## Pd4SiSb (Pnma), (001) surface
r²SCAN results
work function: 4.62 eV

## YCo2Ge2 (I4/mmm), (116) surface
r²SCAN results
work function: 4.11 eV

## Y2NiInGe5 (Amm2)
r²SCAN results
net magnetic moment: 0.00 μB per atom

## Ti2Ga2Al (P4/m, No. 83)
r²SCAN results
volume: 15.5 Å³ per atom

## Ti8N5(001) slab (P-4m2, No. 115)
the study of adsorption in HSE06 (starting from r2SCAN's structures) results
adsorption energy of O by HSE06: -2.955 eV

## W3Mo (Fm-3m), (110) surface
r²SCAN results
adsorption energy of H2O by r2SCAN: -0.70 eV
adsorption energy of NH3 by r2SCAN: -1.10 eV
adsorption energy of H2O less that of NH3 by r2SCAN: 0.401 eV

## NaCl-type tungsten mononitride, non-spin-polarized
r²SCAN results
volume: 10.2 Å³ per atom
observed: WN (P-6m2): volume 10.23 Å³/atom (diffraction)

## KGe3As3 (Pnma, No. 62)
HSE results
theoretical band gap: 1.16 eV

## ScVSi (Immm, No. 71)
r2SCAN+rVV10 results
density: 4.11 g/cm³
energy above competing phases: 39 meV/atom
cohesive energy: 5.32 eV/atom
states at Fermi level: 0.53 per eV per atom

## yttrium scandium gallium garnet (Ia-3d, No. 230)
HSE06 (on a learned potential's structures, which DFT didn't relax again where its forces were small, with any size correction from that potential's own relaxations, and in HSE06's lattice) results
migration barrier for interstitial Cu along the easiest path, by HSE06: 0.643 eV

## SrGe2P2 (P42mc), (100) surface
r2SCAN+rVV10 results
surface energy: 0.86 J/m²

## Sr2La2O5 (Cmce, No. 64)
GGA-PBEsol results
volume: 15.5 Å³ per atom

## Ba4Cu40P16O (P1, No. 1), non-spin-polarized
r²SCAN results
volume: 14.2 Å³ per atom

## scheelite-type silver pertechnetate (I41/a, No. 88)
HSE results
least vertical distance from the electrons' band to the next, near its edge, in HSE06, up to 5 eV: 0.29 eV

## distrontium titanate (Pbam, No. 55)
HSE results
formation energy: -3.01 eV per atom
observed: Sr2TiO4 (I4/mmm): formation enthalpy -2287.4 kJ/mol (298 K)

## Ta4Nb2W3 (P-3m1, No. 164)
r²SCAN results
energy of the cheapest swap of two unlike atoms: -0.02 eV

## Ca5Al2Sb6 (Pbam)
HSE results
theoretical least direct gap: 0.63 eV
observed: optical gap 0.65 eV (Ca5Ga2As6 type, optical absorption)

## Zn12CrW11O48 (C2, No. 5), non-spin-polarized
r2SCANh results
formation energy: -2.08 eV per atom

## BaLa2O2 (I4/mmm), (103) surface
r²SCAN results
work function: 2.61 eV

## C16 Zr2Ni (I4/mcm), (112) surface, no spin
r2SCAN+rVV10 results
surface energy: 2.18 J/m²

## raspite (lead tungsten oxide) (P21/c, No. 14), neutral vacancy on the O sublattice, O-rich chemical potentials
r²SCAN results
formation energy: 5.08 eV

## Fe8Ni(111) slab (C2/m, No. 12)
r²SCAN results
surface energy: 2.66 J/m²

## Zr3Zn3O (Fd-3m)
r²SCAN results
net magnetic moment: 0.05 μB per atom

## w-aluminium nitride
DD-RSH-CAM results
theoretical band gap: 6.47 eV
observed: band gap 6.02 eV